Within DD-r2SCANH, N2 O3 Ti3 [Cmcm, No. 63] is found to have an energy by which the lowest direct gap exceeds the band gap with the DD-r2SCANH functional of 0.11 eV.
Mo1 W31 [Fm-3m, No. 225] was studied in r2SCAN, where its formation enthalpy equals 0.00 eV atom⁻¹.
P4O6 [P21/m] was studied in an optimally tuned hybrid (PBE-based), where its calculated difference between the minimum direct gap and the fundamental gap with the optimally tuned hybrid functional equals 0.06 eV, its tuned fraction of short-range exact exchange equals 47.4 % and its quadratic spread of the Wannier function used to tune the functional equals 5.76 Å².
Within HSE06, Cl1 Li1 O3 S1 [C2/m, No. 12] is found to have a calculated energy gap of 6.55 eV.
The (001) face of Mg2 Os1 Y2 [I4/mmm, No. 139] was studied in r2SCAN+rVV10, where its surface energy σ equals 0.89 J/m².
Within r2SCAN, Hf at infinite dilution in hcp Co is found to have a ΔH_sol(Hf on Co site) of 0.56 eV, a ΔH_sol(Hf on Co site) at saturation of 1.58 eV and a volume change per Hf atom substituting for Co of 8.9 Å^3.
The (321) surface of V [Im-3m] was studied in r2SCAN, where its surface energy σ equals 2.89 J/m². As measured, V (bcc, Im-3m) has a mean surface energy of 2.5 J/m².
Within r2SCAN+rVV10, B1 Ca2 Ir1 [R3m, No. 160] is found to have a V/N of 22.3 Å^3/atom.
Within r2SCAN+U, a neutral O vacancy in Cr2TeO6 [P42/mnm] is found to have a ΔM_tot per vacancy of 0.00 μ_B.
Within r2SCAN, As12 Be8 Ni1 P4 Si7 [P1, No. 1] is found to have a V/N of 18.2 Å^3/atom.
A neutral vacancy on the Ag sublattice in Ag2 Ga1 In1 Te4 [I-4, No. 82] was studied in r2SCAN+rVV10, where its ΔM_tot per vacancy equals 0.00 μ_B.
Mg5 Nb1 Rh6 [Cmmm, No. 65] was studied in r2SCAN, where its compression modulus equals 142 GPa.
Pt17WO36 [P-3m1] was studied in optB86b-vdW (remark: the magnetic order is undecided), where its magnetic moment per atom equals 0.04 μB per atom.
Within r2SCAN, the (001) surface of Nb2NiSi2 [C2/m] (no spin) is found to have a surface energy σ of 2.39 J/m².
Br1 N1 Zn2 [Pnma, No. 62] was studied in HSE06, where its calculated Eg (direct) equals 3.45 eV and its calculated Eg^SOC equals 3.40 eV. Experimentally, Br1 N1 Zn2 (Pna21) has a band gap of 3.28 eV.
Co3 Ge5 Y2 [Ibam, No. 72] was studied in r2SCAN, where its calculated energy gap equals 0.00 eV.